zirconium tin sulfide (ZrSnS4), two-dimensional structure, uniaxial strain ε_yy = +1.5%, y in-plane and ⊥ shortest lattice vector by GGA-PBEsol -> in-plane strain perpendicular to the loading direction -0.261 %
β-quartz SiO2, -1.2% (0001) biaxial strain by GGA-PBEsol -> energy difference ΔE with respect to the unstrained lattice 1.750 meV/atom, average in-plane stress (tensile positive) -1.690 GPa
neodymium vanadium oxide (NdVO3) (Pm-3m) by GGA-PBEsol -> DOS within ~0.2 eV of E_F 1.518 states/eV per atom, degree of spin polarisation around E_F 73.94 %, largest local magnetic moment (spin contribution) 3.169 Bohr magnetons
ordered Hf0.75Zr0.25N (I4/mmm), +1.2% (110) biaxial strain by GGA-PBEsol -> DOS within ~0.2 eV of E_F 0.313 states/eV per atom
ordered Ge0.1Si0.9 (I-4m2), +0.8% uniaxial deformation along [100] by Tersoff (force field) -> atomic volume 20.4 Å^3/atom
Au4V2O7 (P-3m1) by WC (remark: doubtful) -> DOS within ~0.4 eV of E_F 0.344 states/eV per atom
Ba5Cr2Al3Sn (P-6m2) by GGA-PBE -> a 6.298 Å, lattice constant c 10.79 Å
Föppl-structure LiO by LDA -> average high-frequency dielectric constant 3.206, orientationally averaged refractive index in the long-wavelength limit 1.790, optical anisotropy Δn (n_e − n_o) 0.333
Sc2GaAlO6 (P-6m2), at 16 GPa by GW (G0W0 from PBE) -> theoretical direct band gap 6.136 eV
CsICl2 (R-3m) by SevenNet-0 (machine-learned potential) (remark: doubtful: it relaxed to a cell whose proportions differ from the given one's by over 8%) -> E_form -1.24 eV/atom [measured: formation enthalpy -511 kJ/mol (powder, reaction calorimetry with aqueous silver nitrate)]
titanium sulfide (TiS2) (P-3m1), -1.2% (0001) biaxial strain by r²SCAN+rVV10 (remark: without LO-TO splitting) -> maximum zone-center phonon frequency (no LO-TO splitting) 392 cm-1
VNbCN (R3m) by r²SCAN -> atomic volume 10.1 Å^3/atom
beta-NaFeO2-type MgSiN2, +2% (010) biaxial strain by RPBE -> CBM effective mass 0.35 m_0
InGaSSe, sheet, -0.5% biaxial strain in its plane by MS2 (remark: doubtful) -> E_vac − E_VBM 5.89 eV
NbOS (Cmmm) by SevenNet-0 (machine-learned potential) -> E_form -1.68 eV/atom
Ti2WCu3 intermetallic (P3m1), pressure: 15 GPa by RPBE -> DOS within ~0.2 eV of E_F 0.932 states/eV per atom